Benchmark for C12H9NOS2 (P21/c)

Volume
- calculated, HSE06+D3: 11.07 Å³/atom
- calculated, r²SCAN+rVV10: 10.64 Å³/atom
- calculated, r²SCAN+D3(BJ): 10.72 Å³/atom
- calculated, LDA: 9.749 Å³/atom
- expt.: 11.04 Å³/atom (100 K, diffraction)